We ran HSE06 on a thin film exposing the (010) face of Mg2NiGa3 (about 8 Å thick (on the ordered crystal's own axes), with In for the outermost Mg) and found that its calculated VBM–CBM gap is 0.0 eV.

When the (001) surface of TaW2 in C2/m (18.2 Å film) is calculated with N12, the calculated VBM–CBM gap is 0.0 eV.

When an isolated sheet of Bi3Sb3S2Te7 in P1, No. 1 (1 layer) is calculated with HSE06+D3, the calculated VBM–CBM gap is 1.4 eV.

We ran HISS on Nb5VW4(1 0 1) in P4/mmm, No. 123 (6.3 Å film) and found that its calculated VBM–CBM gap is 0.0 eV.

We ran TASK on MnPd2O6 in P-31m, No. 162 and found that its calculated VBM–CBM gap is 1.3 eV.

We ran MS1 on hexagonal uranium sesquinitride(0001) (5.7 Å film) and found that its calculated VBM–CBM gap is 0.0 eV.

We ran PBEsol+D3(BJ) on the (11-20) surface of KBiSe2 in R3m (4.2 Å film) and found that its calculated VBM–CBM gap is 2.1 eV. As measured, bulk KBiSe2 (R-3m) has a band gap of 1.09 eV (powder, diffuse reflectance).

When Ga2NP(0 1 0) in Cm, No. 8 (7.0 Å film) is calculated with HSE06, the calculated VBM–CBM gap is 1.6 eV.

When ErV2Ga4 in I4/mmm, No. 139 is calculated with v2-sregTM, the calculated VBM–CBM gap is 0.0 eV.

We ran LDA on ScAuSi(11-20) in P-6m2, No. 187 (6.3 Å film) and found that its calculated VBM–CBM gap is 0.0 eV.

We ran HSE06 on a thin film exposing the (10-10) face of TiV2 (about 13 Å thick, with Nb for the outermost V) and found that its calculated VBM–CBM gap is 0.0 eV.

When Mg5Rh4Ga2(0 0 1) in P-1, No. 2 (7.5 Å film) is calculated with LDA, the calculated VBM–CBM gap is 0.0 eV.

We ran HISS on Y2Hf2N3(0 1 0) in C2/m, No. 12 (8.4 Å film) and found that its calculated VBM–CBM gap is 0.0 eV.

We ran optPBE-vdW on Nb3Ru in Immm and found that its calculated VBM–CBM gap is 0.0 eV.

When Mn2FeCo in Cm, No. 8 is calculated with HSE06, the calculated VBM–CBM gap is 0.0 eV.

We ran HSEsol on a thin film exposing the (110) face of RhCu4Al5 (about 9 Å thick ({310} on the underlying cubic axes), with Ag for the outermost Cu) and found that its calculated VBM–CBM gap is 0.0 eV.

When VMnAl2(1 1 0) in F-43m, No. 216 (12.4 Å film) is calculated with r2SCAN (remark: doubtful), the calculated VBM–CBM gap is 0.0 eV.

We ran PBEsol on PtTe5(1 0 0) in P2/m, No. 10 (10.2 Å film) and found that its calculated VBM–CBM gap is 0.0 eV.

We ran r2SCAN on LaPt4Ga6 in P-6m2, No. 187 and found that its calculated VBM–CBM gap is 0.0 eV.

We ran LDA on LaYAg2(1 1 0) in Fm-3m, No. 225 (10.4 Å film) and found that its calculated VBM–CBM gap is 0.0 eV.

We ran PBEsol on a (100) film of Mg3Hf2TiN6 (about 13 Å thick (on the ordered crystal's own axes), with Ca for the outermost Mg) and found that its calculated VBM–CBM gap is 0.7 eV.

We ran r2SCAN on TaNbAsP(0 1 0) in Cm, No. 8 (8.4 Å film) and found that its calculated VBM–CBM gap is 0.0 eV.

When the (110) surface of Fe3Co2Ni3 in P4mm (8.6 Å film) is calculated with HSE06, the calculated VBM–CBM gap is 0.0 eV.

We ran HSE06 on Pt4In(1 0 0) in I4/m, No. 87 (6.3 Å film) and found that its calculated VBM–CBM gap is 0.0 eV.

We ran r2SCAN+rVV10 on CoGa2Al6(10-10) in P-62m, No. 189 (5.9 Å film) and found that its calculated VBM–CBM gap is 0.0 eV.

We ran LDA on YCu2Si2(1 0 0) in I4/mmm, No. 139 (3.9 Å film) and found that its calculated VBM–CBM gap is 0.0 eV.

We ran rVV10 on Mg2Ga2S2Se3 in P-3m1, No. 164 and found that its calculated VBM–CBM gap is 0.3 eV.

When In6P5As(1 0 0) in C2, No. 5 (6.3 Å film) is calculated with HSE06, the calculated VBM–CBM gap is 1.1 eV.

When ScZr4Cu(1 1 0) in P4/mmm, No. 123 (4.5 Å film) is calculated with HSE06, the calculated VBM–CBM gap is 0.0 eV.

We ran PBEsol+DMFT on the (110) surface of Pt2Ni3 in I4/mmm (3.8 Å film) and found that its calculated VBM–CBM gap is 0.0 eV.

We ran HISS on rhombohedral vanadium sesquioxide(11-20) (9.5 Å film) (remark: doubtful) and found that its calculated VBM–CBM gap is 1.8 eV. In experiments on bulk V2O3 (monoclinic, antiferromagnetic insulator, C2/c), the band gap is 0.75 eV (single crystal, optical conductivity).

When the (110) surface of RuIr4Co3 in P4/mmm (3.7 Å film) is calculated with PBEsol, the calculated VBM–CBM gap is 0.0 eV.